First-principles data

Task: estimate the HSE06+BSE result for trigonal PbB2F8 in P-3m1.
Answer: EB of the lowest-lying direct exciton 1.423 eV, energy of the first bright exciton 6.247 eV and n_BSE(589 nm) 1.586

Task: estimate the PET-OMAD-S (machine-learned potential) result for MgCoNi3O8 in R-3m (+3% biaxial strain in the (11-20) plane, other dimensions held).
Answer: strain energy 13.74 meV atom⁻¹ and direction-averaged in-plane stress σip (positive for tension) 6.814 GPa

Q: What does PBEsol give for Cu2CdSnS2Se2 in Amm2?
A: The E_form is -0.4 eV atom⁻¹.

Q: What does r2SCAN give for tetragonal UPb3 in P4/mmm?
A: The average volume per atom is 29 A^3/atom.
As measured, UPb3 (Pm-3m) has a volume of 27.36 Å³/atom (diffraction).

Task: estimate the HSE06 result for tetragonal Mn2FeNi3 in P4/mmm (remark: doubtful: it includes the strain energy of another functional's geometry).
Answer: E_form 0.1 eV atom⁻¹

Q: What does PBEsol give for rhombohedral Hf5C4O in R-3m?
A: The E_form is -1.3 eV atom⁻¹.

Task: estimate the SevenNet-l3i5 (machine-learned potential) result for rhombohedral ordered In0.25Al0.75As0.25Sb0.75 in R3m.
Answer: E_form -0.2 eV atom⁻¹

Q: What does r²SCAN+D3(BJ) give for hexagonal Bi2Ge3O9 in P6_3/m (biaxially strained by -3.6% in the (11-20) plane)?
A: The direction-averaged hole mass mh (harmonic mean) is 1.188 mₑ, the strain energy is 17.94 meV atom⁻¹ and the direction-averaged in-plane stress σip (positive for tension) is -5.519 GPa.